DFT results

HfMoCN (No. 160) was studied in PET-OMat-S (machine-learned potential), where its enthalpy of formation equals -0.80 eV atom⁻¹.
Within PBE, δ′-NbN (P63/mmc (form 2) before relaxation) is found to have an enthalpy of formation of -1.15 eV atom⁻¹. When NbN (phase not stated) is measured, the formation enthalpy is -236.4 kJ/mol (298.15 K).
ZrN (No. 194) (initial space group P63/mmc) was studied in LAK, where its enthalpy of formation equals -1.79 eV atom⁻¹. In experiments on ZrN (B1, Fm-3m), the formation enthalpy is -365.5 kJ/mol.
Within PBE, In2NSb (Pmn21) is found to have an enthalpy of formation of 0.19 eV atom⁻¹.
6H-SiC (P63mc (form 2) before relaxation) was studied in LDA (remark: doubtful: it includes the strain energy of another functional's geometry), where its enthalpy of formation equals -0.27 eV atom⁻¹. In experiments on SiC (P63mc), the formation enthalpy is -65.2 kJ/mol (6H, 298 K).
AgIn (Pm-3m) was studied in r²SCAN, where its enthalpy of formation equals 0.05 eV atom⁻¹.
Within PBEsol, AgInTe2 (No. 166) is found to have an enthalpy of formation of -0.17 eV atom⁻¹. Measurements on AgInTe2 (I-42d) find a formation enthalpy of -115.1 kJ/mol, or -0.2982 eV/atom (powder, 298 K, solid-state EMF at 420-489 K).
HfSnO4 (I41md) was studied in PBEsol (remark: doubtful: it includes the strain energy of another functional's geometry), where its enthalpy of formation equals -2.60 eV atom⁻¹.